Computed values

At the r2SCAN+D3 level, Hg3Te2Cl2 (I2_13, No. 199) shows a volume of 29.2 Å³ per atom. Experiment gives Hg3Te2Cl2 (I213) a volume of 29.01 Å³/atom (diffraction).
At the hybrid DFT (HSE06) level, Na2CuN (C2/c) shows a calculated band gap of 1.36 eV.